Calculated properties

formula	space group	system	theory	remark	result	lab value
Pt5Si4(10-1) surface	P21/m	-	r2SCAN	-	specific surface energy 1.54 J m⁻²	-
Cs3ErAs2	Ia-3	(332) surface	r2SCAN	perhaps lowered by a distortion	specific surface energy 0.30 J m⁻²	-
Ca8Ni15O20(PO6)(O2)7	Pm	-	r²SCAN+U	the magnetic order is undecided	largest atomic magnetic moment 1.59 μ_B; volume magnetization μ0M 0.00 T; modulus of the electron spin polarization P(EF) 5 %; lowest energy among non-FM spin configurations, referenced to FM -3 meV per magnetic atom	-
sodium hydroxide	P21/c	-	r²SCAN+rVV10	-	atomic volume 9.6 Å^3/atom	NaOH (P21/m): volume 10.98 Å³/atom (diffraction)
Cs2CaP2S6	P21/c	-	r2SCAN	-	electronic contribution to the dielectric constant from r2SCAN 3.71	-
NaLa4Rh6Ga6	Im-3m	(111) surface	r2SCAN	-	specific surface energy 1.11 J m⁻²	-
Y4RhSn4	C2/m	-	r2SCAN	-	atomic volume 25.6 Å^3/atom	-
ordered MgHf0.9375Ti0.0625N2	P-4m2	-	r²SCANh	-	formation energy -1.68 eV atom⁻¹	-
PbLu15Bi15PdO48	R3	-	r²SCANh	-	atomic volume 15.2 Å^3/atom	-
Be6BCl3F12	R3m	gap: G0W0	the Bethe-Salpeter equation (on r²SCAN's bands, from G0W0's gap)	-	calculated excitation energy of the lowest bright exciton (using the G0W0 quasiparticle gap) 6.89 eV	-
ordered NaBa1.5Sr1.5CaB3N6(0001) surface	R-3m	-	r2SCAN	may be polar	specific surface energy 1.12 J m⁻²	-
ordered InSb0.25P0.75	P-43m	-	r²SCAN+rVV10, with faces that a learned potential relaxed and DFT didn't	-	5 nm particle formation energy from slabs optimized with a machine learning potential rather than DFT -0.100 eV atom⁻¹	-
hashemite (barium chromate)	-	-	r²SCAN+U	-	atomic volume 15.4 Å^3/atom	volume 15.38 Å³/atom (diffraction)
potassium pentafluoroaluminate	Cmcm	-	r2SCAN	-	modulus of rigidity 17 GPa; Young's modulus 45 GPa	-
WIr2	Pbcm	-	r2SCAN	-	magnetic moment per atom 0.00 Bohr magnetons per atom	-
ordered In0.5Ga0.5N	C2	-	HSE06	-	calculated electronic band gap 1.16 eV	In0.5Ga0.5N (alloy, wurtzite, P63mc): band gap 1.75 eV (film, 295 K, optical absorption)